| crystal | symmetry | case | observed | theory | remark | result |
|---|---|---|---|---|---|---|
| rutile VO2 | - | neutral lithium interstitial defect, 24-site supercell, μ_V at the V-rich limit | - | r²SCAN | doubtful: it includes the strain energy of another functional's geometry | formation energy -1.95 eV |
| PbSi3C4 | P3m1, trigonal | - | - | PET-OMat-S (machine-learned potential) | - | ΔHf 0.37 eV atom⁻¹ |
| In5AlN4AsP | Cm, monoclinic | - | - | GGA-PBE | - | avg. distance from P to its 4 NNs 2.475 Å; avg. distance from As to its 4 NNs 2.589 Å |
| Ag6InSn | P4/mmm, tetragonal | neutral vacancy on the silver sublattice (site 1 of 2), 32-atom cell, chemical potentials of the pure elements | - | GGA-PBEsol | - | formation energy 0.60 eV |
| GaSbTe3 | - | sheet | - | RPBE | - | density of electronic states g(E) within roughly 0.4 eV on either side of the Fermi level 0.296 states/eV per atom |
| MoNbSe4 | P-6m2 | - | - | GGA-PBE | - | density of electronic states g(E) within roughly 0.4 eV on either side of the Fermi level 0.396 states/eV per atom |
| CaZrIn3Sn3 | P4mm, tetragonal | neutral tin self-interstitial, 32-atom cell, chemical potentials of the pure elements | - | PET-OMat-S (machine-learned potential) | doubtful | formation energy 1.72 eV |
| HfZr2TiO8 | P-42m, tetragonal | neutral antisite titanium on the zirconium sublattice, 24 atoms/cell | - | PBE+U | - | calculated maximum gap around the Fermi energy 3.163 eV; calculated HOMO-LUMO energy gap ΔEHL 3.163 eV |
| Li4SeSO8 | P-1, triclinic | - | - | r²SCAN | - | avg. distance from Se to its 4 NNs 1.641 Å |
| ZnCdCu2F8 | I422, tetragonal | - | - | PBEsol+U | - | direction-averaged hole mass mh (harmonic mean) 1.624 m_e; maximum atom-resolved spin moment 0.763 μB |
| Ge2Bi3SbTe8 | Pm, monoclinic | - | - | rev-vdW-DF2 | - | lattice parameter a 7.534 Å; lattice parameter b 4.339 Å; unit-cell parameter c 13.98 Å; density ρ 7.069 g cm⁻³; average nearest-neighbor distance 3.017 Å; β angle of the conventional unit cell 100.3 deg |
| C14 TaCo2 | P63/mmc | - | - | r²SCAN | - | density of electronic states g(E) within roughly 0.4 eV on either side of the Fermi level 1.299 states/eV per atom |
| rock-salt PbTe | Fm-3m, cubic | neutral vacancy on the lead sublattice, 32-site supercell, μ_Pb at the Pb-rich limit | - | GGA-PBE | doubtful | formation energy 2.16 eV |
| Al2PAs | R3m, rhombohedral | (11-20) face, film thickness 7.9 Å | - | PBE0@PBE | - | calculated bandgap energy 2.55 eV |
| Ta5NbS4O4 | Pm, monoclinic | - | - | GGA-PBEsol | - | ΔHf -1.53 eV atom⁻¹ |
| WMoTe4 | Cm, monoclinic | freestanding sheet, layer number N = 1 | - | PBE0@PBE | - | calculated bandgap energy 2.31 eV |
| orthorhombic ZnSiN2 | - | - | - | PBE+D3(BJ) | doubtful: it includes the strain energy of another functional's geometry | ΔHf -0.91 eV atom⁻¹ |
| CaMg3Te8 | R-3 | - | - | r²SCAN | doubtful | average electron effective mass 0.85 m_e |
| MoVS3Te | P3m1 | neutral S-on-Mo antisite, 24-atom cell, from the pure elements | - | GGA-PBE | doubtful: it includes the strain energy of another functional's geometry | formation energy 4.13 eV |
| RuCoZnGe | F-43m, cubic | - | - | MACE-MPA-0 (machine-learned potential) | - | volume per atom 13.0 Å^3/atom |
| Hf2ZrS2Se4 | Cm, monoclinic | freestanding sheet, 2L | - | PBE+D3(BJ) | - | ionization energy 5.59 eV |
| Rb3Bi | P63/mmc | (0001) surface, 11.6 Å film | - | GGA-PBE | - | average nearest-neighbor distance 3.837 Å; film thickness measured between the outermost atomic centers 9.667 Å; shortest interatomic distance 3.775 Å |
| HfO2 | Pca21 | (100) surface, 5.2 Å film | - | RPBE | doubtful: it includes the strain energy of another functional's geometry | surface formation energy 0.85 J m-2 |
| rhombohedral GeSe | R3m | (11-20) surface, 15.7 Å film | GeSe (orthorhombic (GeS-type, Pnma)): ionisation energy = 5.47 eV (photoemission) | GGA-PBE | - | ionization energy 4.63 eV |
| BiInSb4Te9 | Cm, monoclinic | - | - | PET-MAD-S 1.6+D3(BJ) (machine-learned potential) | - | modulus of rigidity (Hill average) 16.98 GPa; Young's modulus E in the Hill approximation 42.80 GPa |
| ZrTa2Nb3N6 | Amm2, orthorhombic | - | - | GGA-PBEsol | - | density of electronic states g(E) within roughly 0.4 eV on either side of the Fermi level 0.276 states/eV per atom |
| SnGeBi4Te8 | P-1 | sheet, 1 layer | - | rVV10 | - | energy of cleavage 0.41 J m-2 |
| IrCoCu2Al4 | Cmm2, orthorhombic | neutral vacancy on the aluminum sublattice (site 2 of 3), 32 atoms/cell | - | GGA-PBEsol | - | density of electronic states g(E) within roughly 0.4 eV on either side of the Fermi level 0.267 states/eV per atom |
| SnGeSe2 | P2_1/m, monoclinic | freestanding sheet, layer number N = 1 | - | HSE06@PBE | doubtful | E_vac − E_CBM 3.10 eV |
| TiPtSi2 | Pmn2_1, orthorhombic | - | - | MACE-MPA-0 (machine-learned potential) | - | volume per atom 14.3 Å^3/atom |
| Hf2SiAs3 | P-4m2, tetragonal | - | - | r²SCAN | - | lattice parameter a 3.643 Å; unit-cell parameter c 8.165 Å |
| As2Se3 | C2/m, monoclinic | - | As2Se3 (amorphous): optical gap = 1.76 eV (300 K, liquid quenched) | HSE06+D3(BJ) | - | calculated bandgap energy 0.92 eV |